Formula  Symmetry  Case  Functional  Remark  Result  lab value
Y6IrSe5  C2/m  -  r2SCAN+rVV10  -  shear modulus 43 GPa; elastic modulus (E) 107 GPa  -
La3Ga3Al2SnO14  P321  -  r2SCAN with the gap of HSE06, with independent particles  -  Im(ñ) of the film at 193 nm 0.19; n$_{film}$(193 nm) 2.35  -
TiBaSi$_3$O$_9$  P-6c2, No. 188  temperature: 300  DFT-HSE06  -  HSE06 BTE lattice thermal conductivity κ$_L$ in the best-conducting direction at 300 K 4.38 W m⁻¹ K⁻¹; Tr(κ$_L$)/3 of the isotope-pure crystal at 300 K from the phonon Boltzmann equation with HSE06 3.14 W m⁻¹ K⁻¹; τ$_{4ph}$⁻¹/τ$_{tot}$⁻¹ for heat-carrying phonons at T = 300 K (HSE06, Boltzmann equation) 7.0 %; phonon mean-free-path at a normalised accumulated thermal conductivity of 0.5 at 300 K (Peierls–Boltzmann equation, HSE06) 6.9 nm; aa component of the lattice thermal conductivity tensor at 300 K (phonon Boltzmann equation, DFT-HSE06) 2.45 W m⁻¹ K⁻¹; lattice contribution to the thermal conductivity along b at 300 K (Boltzmann transport, HSE06 hybrid functional) 2.45 W m⁻¹ K⁻¹  -
Sc4InN3  P63/mmc  -  DFT-r2SCAN  -  width of the hyperbolic energy window 0.51 eV; CIELAB chroma C*$_{ab}$ 12; CIE 1976 lightness (L*) 66; colour coordinate a* 1; b* (yellowness/blueness) 12; smallest principal value of ħω_p 0.92 eV  -
Y2AlGe3  Pnma  -  DFT-r2SCAN  -  magnetic moment per atom 0.00 μB per atom  -
LiCl  P63mc  -  DFT-r2SCAN  -  shear modulus 9 GPa; elastic modulus (E) 25 GPa  LiCl (NaCl structure, Fm-3m): Young's modulus 47.97 GPa (polycrystal, 298 K, Voigt-Reuss-Hill average of single-crystal constants, from single-crystal elastic constants); LiCl (rock salt, Fm-3m): shear modulus 19.26 GPa (295 K, Hill average of measured single-crystal constants, ultrasonic pulse)
dithallium tritelluride (Tl$_2$Te$_3$)  C2/c, No. 15  (010) surface  r2SCAN+rVV10  -  surface energy γ 0.34 J m⁻²  -
palladium telluride Pd$_9$Te$_4$  P2$_1$/c, No. 14  -  DFT-r2SCAN  -  atomic volume 18.2 Å^3/atom  volume 17.66 Å³/atom (diffraction)
Fe4Zn9  I-43m  (100) surface  DFT-r2SCAN  -  surface energy γ 1.53 J m⁻²  -
YAlTeO6  P-31c  -  DFT-r2SCAN  -  lattice contribution to the thermal conductivity at 300 K, maximized over direction (Boltzmann equation, r2SCAN functional) 12.63 W m⁻¹ K⁻¹; lattice thermal conductivity enhancement on isotopic purification at 300 K (r2SCAN) 0.88 %  -
CdNpO4  Cmmm  -  DFT-r2SCAN  -  incompressibility 133 GPa  -
zirconium ruthenium phosphide ZrRu$_6$P$_4$  P-6m2, No. 187  (20-21) surface  DFT-r2SCAN  -  surface energy γ 2.03 J m⁻²  -
Ta$_6$CoC$_3$S$_6$  C2/m, No. 12  -  DFT-r2SCAN  -  maximum atomic magnetic moment μ$_{max}$ 1.79 Bohr magnetons; saturation magnetization 0.00 T; spin polarization ratio at the Fermi energy (absolute value) 0.00 %; E(lowest non-FM order) − E(FM) -6 meV per magnetic atom  -
strontium beryllium oxide Sr$_2$BeO$_3$  Cmce, No. 64  -  full matrix elements in PBEsol, on HSE06's bands  -  full-matrix-element electron mobility 28 cm²/(V s)  -
perovskite strontium cerium oxide  -  -  DFT-PBEsol  -  electronic dielectric constant 5.24; lowest zone-centre optical mode frequency 72 cm-1; highest optical phonon frequency for q → 0 including the nonanalytic term 646 cm-1; average frequency of the IR-active modes 130 cm-1  -
niobium ruthenium boride Nb$_3$Ru$_5$B$_2$  P4/mbm, No. 127  -  DFT-r2SCAN  -  magnetic moment per atom 0.00 μB per atom  -
Sc3Se2S2  C2/m  -  DFT (LDA)  -  μ$_s$ (repulsion due to spin fluctuations) 0.07  -
lead tin oxide PbSn$_3$O$_8$  Immm, No. 71  -  DFT-r2SCAN  -  lattice contribution to the thermal conductivity along a at 300 K (Boltzmann transport, r2SCAN functional) 31.11 W m⁻¹ K⁻¹; r2SCAN lattice thermal conductivity κ$_L$ in the b direction at 300 K from the phonon Boltzmann equation 20.73 W m⁻¹ K⁻¹; c-axis lattice thermal conductivity at 300 K from the Boltzmann transport equation with r2SCAN 21.76 W m⁻¹ K⁻¹; phonon mean free path at 50% cumulative lattice thermal conductivity at 300 K (BTE, r2SCAN) 69.1 nm; isotopically pure average lattice thermal conductivity at 300 K (r2SCAN, BTE) 25.23 W m⁻¹ K⁻¹; proportion of heat-carrying phonon scattering due to four-phonon interactions in an r2SCAN BTE calculation at 300 K 4.4 %  -
Ti$_2$IrGa$_3$ intermetallic  P6$_3$/mmc, No. 194  -  DFT-r2SCAN  -  magnetic moment per atom 0.33 μB per atom  -
AlMo4S8  F-43m  (100) surface  DFT-PBEsol  -  work function Φ 5.03 eV  -
MnPt$_5$ intermetallic  Cmmm, No. 65  -  DFT-r2SCAN  -  shear modulus 85 GPa; elastic modulus (E) 228 GPa  -
L10 PtPd  P4/mmm, No. 123  -  r2SCAN+rVV10  the magnetic order is undecided  magnetic moment per atom 0.21 μB per atom  -
BiSb$_3$Te$_3$  R3m, No. 160  temperature: 300  Boltzmann equation in r2SCAN+rVV10  -  mean fractional phonon linewidth ⟨Γ/ω⟩ at T = 300 K from vdW-corrected r²SCAN 2.0 %; off-diagonal share of the lattice thermal conductivity at 300 K from r2SCAN Boltzmann transport 7.18 %  -
zinc beryllium oxide ZnBeO$_2$  I-42d, No. 122  -  Boltzmann equation in r2SCAN  -  off-diagonal share of the lattice thermal conductivity at 300 K from r2SCAN Boltzmann transport 1.14 %; lattice thermal conductivity anisotropy ratio κ$_{max}$/κ$_{min}$ at 300 K (BTE, r2SCAN) 1.20; lattice contribution to the thermal conductivity along the least conducting axis at 300 K, calculated by solving the BTE with the r²SCAN functional 23.46 W m⁻¹ K⁻¹; mean fractional phonon linewidth at T = 300 K from r²SCAN Boltzmann transport calculations 0.89 %; orientationally averaged κ$_{lat}$ at 300 K from r2SCAN 26.62 W m⁻¹ K⁻¹  -